ordered Hf$_{0.5}$Ti$_{0.5}$O$_2$ [No. 15] / r2SCAN meta-GGA / energy of formation -3.56 eV/atom; vs experiment: HfTiO4 (orthorhombic alpha-PbO2 type, disordered, Pbcn): formation enthalpy = -2034 kJ/mol (powder, 298 K, oxide-melt solution calorimetry with tabulated oxide enthalpies)
CaCo3Ti4O12 [R3] / r2SCAN+U / shear modulus 107 GPa / Young's modulus 275 GPa
Fe8NiPd3 [P4/mmm], start: PBEsol / G0W0 from PBEsol / lifetime of electrons at 2 eV by G0W0 from PBEsol 2.2 fs / lifetime of holes at 2 eV by G0W0 from PBEsol 2.6 fs / ratio of majority to minority electrons' paths at 2 eV by G0W0 from PBEsol 31.6
CaNb$_2$O$_4$ [No. 57] / HSE06 hybrid DFT / calculated least direct gap 2.36 eV / calculated band gap with spin-orbit coupling 2.16 eV